Simulation summary

## Zr6C3O2 [C2/m]
DFT (r2SCAN) results
K0: 192 GPa

## Ti3Zn2Al2 [Cmmm]
DFT (PBEsol) results
K0: 121 GPa

## Cd2SiTe4 [I-42m]
r2SCAN+rVV10 results
K0: 28 GPa

## Ti3TaIn2N2 [P3m1]
DFT (r2SCAN) results
K0: 166 GPa

## MnRh3 [Pm-3m]
DFT (r2SCAN) results
K0: 219 GPa

## EuNi2Ga3 [P6/mmm]
DFT (r2SCAN) results
K0: 105 GPa

## BaCd2(PO4)2 [R-3]
DFT (r2SCAN) results
K0: 70 GPa

## CaPdSn2 [Cmcm]
DFT (r2SCAN) results
K0: 65 GPa

## Ba(BF4)2 (barium tetrafluoroborate) [C2/m]
DFT (r2SCAN) results
K0: 43 GPa

## CsNbN2 [Fd-3m]
DFT (r2SCAN) results
K0: 104 GPa

## Mg14AlSn [P-6m2]
DFT (r2SCAN) results
K0: 43 GPa

## ω-tungsten diboride
DFT (r2SCAN) results
K0: 337 GPa
expt.: bulk modulus 349 GPa (powder, ultrasonic)